First-principles data

Q: What does HSE06 give for GeTe (Pnma)?
A: The calculated band gap is 0.54 eV.
As measured, GeTe (distorted rock salt, R3m) has a band gap of 0.6 eV.

Q: What does HSE06 give for BeAl2Te4 (I-4)?
A: The calculated band gap is 2.45 eV.

Q: What does TASK give for Nb12O29 (C2/m)?
A: The calculated band gap is 0.00 eV.

Task: estimate the r2SCAN+rVV10 result for CaB2C6 (Amm2).
Answer: calculated band gap 0.68 eV

Task: estimate the HSE06 result for Cs2Hg3I8 (Cm).
Answer: calculated band gap 2.61 eV

Q: What does evGW0 give for GaAs?
A: The calculated band gap is 1.56 eV.
In experiments on GaAs (F-43m), the band gap is 1.42 eV (300 K, bulk).

Task: estimate the HSE06 result for Cs2LiTaTe4 (Fddd).
Answer: calculated band gap 2.08 eV

Q: What does HSE06 give for SnGeS3 (P2_1/c)?
A: The calculated band gap is 2.17 eV.
Measurements on it find a band gap of 2.23 eV.

Task: estimate the r2SCAN result for Tm3Ru2Ge3 (Cmcm) (remark: 4f levels left out).
Answer: calculated band gap 0.00 eV

Task: estimate the HSE06 result for LaBS3 (Pna2_1).
Answer: calculated band gap 3.48 eV
Measurements on it find a band gap of 3.18 eV.

Q: What does r2SCAN+rVV10 give for ordered Ba0.8Sr0.2O (I4/m)?
A: The calculated band gap is 2.43 eV.

Q: What does HSE06 give for SrSnGeO5 (P-1)?
A: The calculated band gap is 4.30 eV.